Simulation summary

| Compound | Symmetry | Method | Remark | Result | lab value |
|---|---|---|---|---|---|
| AsB5PSb3 | R3m, no. 160 | B3LYP | - | theoretical bandgap 1.82 eV | - |
| Br4Cl2Rb2Zr | C2/m, no. 12 | DFT (PBEsol) | doubtful | directional harmonic mean hole mass ⟨1/m_h*⟩⁻¹ 1.678 m0 | - |
| PNO | P32 | DFT (r2SCAN) | - | formation energy -1.34 eV per atom | PNO (alloy, I-42d): formation enthalpy -371.7 kJ/mol, or -1.284 eV/atom (298 K, high-temperature solution calorimetry in sodium molybdate melt) |
| BiGaO4 | Cmmm, no. 65 | BEEF-vdW | - | theoretical bandgap 0.00 eV | - |